## orthorhombic Cd1 Pb4 S5(010) surface (space group Immm, no. 71), 11.7 Å slab
HSE06 results
ionisation energy: 4.66 eV

## WMoSSe3 (space group P21/m), sheet, 4 layers
rVV10 results
ionisation energy: 4.94 eV

## rhombohedral Se3 Ti2(10-11) surface (space group R-3c, no. 167), 5.2 Å slab
PBEsol results
ionisation energy: 4.80 eV

## rhombohedral ordered MgSe0.5Te0.5(11-20) surface (space group R3m, no. 160), 15.3 Å slab
TASK results
ionisation energy: 6.11 eV

## monoclinic I2 Nb1 Se2 (space group C2/m, no. 12), two-dimensional (2D) nanosheet, 2 monolayers
r2SCAN+D3(BJ) results
ionisation energy: 5.38 eV

## AgSCO3F3 (space group R-3), sheet, 1 layer
r2SCAN+D3(BJ) results
ionisation energy: 7.04 eV

## anti-K2NiF4-type K4OBr2(100) surface, 5.1 Å slab
HSEsol+SOC results
ionisation energy: 3.52 eV

## hexagonal BaBr2(10-10) surface, 21.9 Å slab
vdW-DF-cx results
ionisation energy: 6.59 eV

## rhombohedral Br3 Cs1 Sr1(11-20) surface (space group R3c, no. 161), 12.5 Å slab
r²SCAN results
ionisation energy: 6.80 eV

## InGaBSb3 (space group Imm2), (100) surface, 8.3 Å film
HSE06 results
ionisation energy: 4.35 eV

## ZrSe2 (space group R-3m), sheet, 1 layer
r2SCAN+D3(BJ) results
ionisation energy: 5.98 eV
experiment: ZrSe2 (P-3m1): ionisation energy 6.12 eV (single crystal, (001) face, photoemission)

## rhombohedral I2 Mg1 (space group R-3m, no. 166), two-dimensional (2D) nanosheet, 3 monolayers
rVV10 results
ionisation energy: 6.46 eV

## monoclinic O4 Rh1 Sb1(010) surface (space group P21/c, no. 14), 9.2 Å slab
BLYP results
ionisation energy: 5.80 eV

## monoclinic Se4 Sn1 Zr1 (space group P21/m, no. 11), two-dimensional (2D) nanosheet, 2 monolayers
r2SCAN+rVV10 results
ionisation energy: 6.21 eV

## In2Al3As5 (space group Cm), (010) surface, 4.1 Å film
HISS results
ionisation energy: 6.12 eV

## orthorhombic N6 O1 P4(010) surface (space group Pnnm, no. 58), 3.4 Å slab
HSE06 results
ionisation energy: 6.64 eV